Calculated properties

compound  space group  case  measured  functional  result
Fe2SeTe  P4/nmm  +1% uniaxial strain along [110]  -  PBE+D3(BJ)  density of states within about 0.2 eV of the Fermi level 0.719 states/eV per atom; spin polarisation near the Fermi level 20.45 %; largest spin moment on one atom 1.863 μB; energy relative to the unstrained cell 0.867 meV/atom; uniaxial stress, positive in tension 1.370 GPa
SnGe2SiO8  C2  -1.5% biaxial strain in the (100) plane  -  DFT-PBEsol  energy relative to the unstrained cell 1.262 meV/atom; mean in-plane stress, positive in tension -0.562 GPa
ordered Sn₀.₆₂₅Si₀.₃₇₅  P3m1, #156  +1.5% biaxial strain parallel to (0001)  -  MACE-MPA-0 (machine-learned potential)  energy relative to the unstrained cell 3.521 meV/atom; mean in-plane stress, positive in tension 1.257 GPa
ordered W₀.₅Mo₀.₅Se₂  P3̄m1, #164  +3% biaxial strain parallel to (0001)  unstrained W0.5Mo0.5Se2 (alloy, P63/mmc): smallest direct gap = 1.6 eV (80 K, reflectance)  optB88-vdW  calculated smallest direct gap 0.987 eV
ordered In₀.₆Ga₀.₂Al₀.₂P  Cm, #8  -  -  DFT-PBE  calculated smallest direct gap 0.997 eV
GaAlPSb  P3m1  +3.38% shear strain between [1-100] and [0001]  -  MACE-MPA-0 (machine-learned potential)  lowest optical phonon at the zone centre (negative if imaginary) 64.42 cm⁻¹
ordered Ge₂.₅Si₀.₅N₄  F4̄3m, #216  -  -  DFT-PBEsol  lattice constant a 8.153 Å; density 6.168 g/cm³; mean distance to the nearest neighbour 1.884 Å; shortest distance from N to its first shell of neighbours 1.815 Å; longest distance from N to its first shell of neighbours 2.010 Å
RuPdNi₂Ge₄  Pm, #6  -1.5% biaxial strain parallel to (001)  -  DFT-PBEsol  density of states within about 0.2 eV of the Fermi level 0.298 states/eV per atom; energy relative to the unstrained cell 4.907 meV/atom; mean in-plane stress, positive in tension -3.624 GPa
rhombohedral boron nitride  -  -  optical gap = 5.95 eV (3-layer polytype, 8 K, micro-photoluminescence)  r2SCAN+rVV10  calculated band gap 4.61 eV
ordered ZrSe₀.₅Te₁.₅  Pm, #6  -  -  PBE+D3(BJ)  energy of formation -0.98 eV per atom
BaCo₂Bi₂O  P4/mmm, #123  -  -  DFT-PBEsol  volume 21.5 Å³ per atom
In3P2As  I-4m2  -  -  PET-OMat-S (machine-learned potential)  elastic constant C44 38.99 GPa; Poisson's ratio (Hill average) 0.270; Vickers hardness (empirical estimate) 4.435 GPa; longitudinal speed of sound in a polycrystal 4.383 km/s; transverse speed of sound in a polycrystal 2.462 km/s; elastic Debye temperature 270.3 K